When HfZr₅N₆ (Cm, No. 8) is calculated with PET-MAD-S 1.6 (machine-learned potential), the enthalpy of formation is -1.97 eV per atom.
When Ti4Al2CN (P-3m1) (on the lattice of Zr4Al2CN) is calculated with DFT-PBEsol, the mean nearest-neighbour (NN) spacing is 2.410 Å and the ⟨dNN⟩ (Ti site, 3-fold coordination) is 2.174 Å.
When Ba4ScSbTa2O12 (P4/mmm) is calculated with SevenNet-0 (machine-learned potential), the cell volume per atom is 15.0 Å³ per atom.
We ran PBE+D3(BJ) on WReS2Se2 (P-6m2) (at 2 GPa) and found that its spin polarization P close to the Fermi level is -8.81 % and its highest spin moment of any atom is 0.397 μB.
We ran DFT-PBE on ordered Mg₀.₂₅Zn₀.₇₅O (Amm2, No. 38) and found that its wavenumber of the lowest-lying optical phonon at the Brillouin zone centre (negative if imaginary) is 63.31 cm-1.
When manganese selenide (P6₃/mmc, No. 194) (lattice parameters set to NiSe values) is calculated with DFT (LDA), the DOS within ~0.2 eV of EF is 1.239 states/eV per atom, the average Fermi velocity is 2.197 10⁵ m/s, the spin polarization P close to the Fermi level is -31.53 % and the highest spin moment of any atom is 1.699 μB.
We ran PET-OMat-S (machine-learned potential) on Zn₃SeTe₂ (Imm2, No. 44) and found that its enthalpy of formation is -0.54 eV per atom.
We ran MACE-MPA-0 (machine-learned potential) on potassium lutetium sulfide (R3̄m, No. 166) and found that its cell volume per atom is 25.1 Å³ per atom. In experiments on it, the volume is 24.61 Å³/atom (301 K, diffraction).